Ba2CaSeO6 (Fm-3m), (110) surface, 5.8 Å film
functional: DFT (PBEsol)
E_vac − E_VBM: 4.8 eV

Ga2NiPtSr (Cmme, orthorhombic), Cu-for-Ni substitution (CuNi), substitution level 1/6
functional: N12
near-Fermi-level density of states (DOS, window half-width ≈ 0.4 eV): 0.507 states/eV per atom

CMgN2 (R-3m, rhombohedral), Cr-for-Mg substitution (CrMg), substitution level 1/16
functional: HSE06 hybrid DFT
remark: doubtful
theoretical largest energy gap near the Fermi level: 2.314 eV

CoFeNi, slab model of the (001) surface, slab thickness of about 11 Å, surface indexed in the ordered cell
functional: DFT (PBEsol)
unit-cell parameter a: 3.989 Å
lattice constant b: 4.291 Å
average nearest-neighbor distance: 2.394 Å
thickness excluding van der Waals radii: 9.707 Å

Ba5Sr4Mg (P4/mmm)
functional: SevenNet-l3i5 (machine-learned potential)
lowest optical phonon frequency at Γ (imaginary shown as negative): 18.59 cm⁻¹

WCoGe (P-62m)
functional: DFT (PBEsol)
remark: without LO-TO splitting
highest-frequency Γ mode without LO–TO splitting: 309 cm⁻¹

MgPtAs (F-43m), (110) surface, 10.7 Å film
functional: r2SCAN meta-GGA
average nearest-neighbor distance: 2.546 Å
vertical distance between the film's topmost and bottommost nuclei: 8.590 Å
smallest interatomic separation: 2.463 Å

NbS2H (R3m)
functional: HSE06+D3
theoretical smallest direct gap: 2.876 eV

SbSiTe3 (R-3, rhombohedral), two-dimensional crystal, 4L
functional: HSE12s
theoretical smallest direct gap: 1.052 eV
experimental value: bulk SbSiTe3 (R-3): band gap = 0.6 eV (powder, optical absorption edge)

InLa4Zn2 (R-3m, rhombohedral), neutral La on the Zn site (LaZn), vs. pure elements, 28 atoms/cell
functional: r2SCAN meta-GGA
E_form: 1.1 eV

Pb3O4 (Pbam), Nb substituting for Pb (site 1 of 2), 1 in 12
functional: r2SCAN meta-GGA
remark: doubtful
net μ_spin per cell: 0.500 Bohr magnetons
largest local magnetic moment (spin contribution): 0.107 Bohr magnetons

AlClS (P3m1, trigonal), two-dimensional crystal, number of layers: 1
functional: r2SCAN meta-GGA
remark: doubtful
E_vac − E_VBM: 8.2 eV

Ag2HgSnTe4 (I-42m, tetragonal), neutral Te vacancy (VTe), vs. pure elements, 32 atoms/cell
functional: DFT (PBEsol)
E_form: 1.1 eV

La2MgPt3Sn4 (P-4m2, tetragonal)
functional: r²SCAN+SOC
near-Fermi-level density of states (DOS, window half-width ≈ 0.4 eV): 0.377 states/eV per atom

PtSi2Zr2 (Immm, orthorhombic)
functional: r2SCAN meta-GGA
near-Fermi-level density of states (DOS, window half-width ≈ 0.4 eV): 0.511 states/eV per atom

B1 NNd, (110) surface plane, d_slab = 8.8 Å
functional: DFT-LDA
remark: doubtful: it includes the strain energy of another functional's geometry
surface energy: 1.7 J m⁻²